IrPdGe [P4/nmm] by r²SCAN => DOS within ~0.2 eV of EF 0.621 states/eV per atom
LaBiFe2O6 [R32], at 5 GPa by SCAN => calculated VBM–CBM gap 0.00 eV; vs experiment: LaBiFe2O6 (orthorhombic perovskite, Pnma) at ambient pressure: band gap = 2.17 eV (ceramic, UV-Vis-NIR diffuse reflectance)
KClF2 [R-3m] by GGA-PBEsol => C33 53.25 GPa, C44 11.34 GPa, Voigt-Reuss-Hill Poisson ratio ν_VRH 0.362, vL (polycrystal) 3.466 km s⁻¹, polycrystalline transverse sound velocity 1.611 km s⁻¹, elastic-constant Debye temperature TD 208.6 K
MoSe2, sheet by WC => mean 2D Young's modulus 113.7 N/m